DFT results

As measured, Y3Fe5O12 (Ia-3d) has a longitudinal speed of sound of 7.29 km/s (garnet, 293 K), a transverse speed of sound of 3.886 km/s (garnet, 293 K, Hill average of single-crystal elastic constants, ultrasonic pulse) and a Debye temperature of 567 K (garnet, cubic, 293 K, from elastic constants, Hill average of single-crystal constants, ultrasonic pulse). At the BLYP level, yttrium iron garnet (YIG) shows a longitudinal wave velocity vl of 6.70 km/s, a transverse speed of sound of 3.60 km/s and a T_Debye of 517 K. At the GGA-PBE level, Ba3Cr2O8 in R-3m shows a Cr spin moment of 0.72 μ_B. At the B3LYP level, TmPO4 in I41/amd (remark: the highest of several in any direction) shows a Γ-point LO phonon wavenumber of 1185 1/cm. When DyVO4 (I41/amd) is measured, a = 7.143, c = 6.313 Å (zircon). According to HSE06+D3, zircon-type dysprosium vanadate has a lattice constant a of 7.064 Å and a length of lattice vector c of 6.223 Å. In the lab, AgInSe2 (I-42d) shows a volume of 27.27 Å³/atom (diffraction). At the HSE06+D3 level, chalcopyrite silver indium diselenide shows a mean atomic volume of 26.9 Å³ per atom. According to PBE+D3, zircon-type europium vanadate has a mean atomic volume of 14.1 Å³ per atom. According to MS2, L12 AlZr3 has a magnetization M of 0.00 μB/atom. Measurements on CaSi2O5 (P-1) find a formation enthalpy of -2483 kJ/mol (by high-temperature oxide melt calorimetry). According to vdW-DF-cx, monoclinic CaSi2O5 has a ΔEf of -3.00 eV per atom. In the lab, CsPbI3 (Pnma) shows a formation enthalpy of -538.9 kJ/mol (solution calorimetry in DMSO). According to MS2, γ-cesium lead triiodide in Pnma has a ΔEf of -1.04 eV per atom. Experiment gives LuPO4 (I41/amd) a shear modulus of 73.3 GPa (Hill average of elastic constants measured by Brillouin scattering), a Young's modulus of 192.1 GPa (Hill average of elastic constants measured by Brillouin scattering), a Poisson's ratio of 0.31 (Hill average of elastic constants measured by Brillouin scattering), a C11 of 320 GPa (Brillouin scattering), a C12 of 36 GPa (Brillouin scattering) and a C13 of 115 GPa (Brillouin scattering). According to rVV10, zircon-type lutetium orthophosphate in I41/amd has an isotropic modulus of rigidity of 70.2 GPa, a Young's modulus of a randomly oriented polycrystal of 183 GPa, a polycrystalline Poisson's ratio ν of 0.301, a C11 of 291 GPa, a C12 of 30.2 GPa and a C13 of 101 GPa. According to HSE06+D3, CdI2-type VCl2 in P-3m1 has a calculated band gap Eg of 4.31 eV. Experimentally, FeTi (Pm-3m) has a formation enthalpy of -45 kJ/mol (298 K, solution calorimetry in liquid Al). According to r2SCAN+rVV10, B2 FeTi has a ΔEf of -0.24 eV per atom.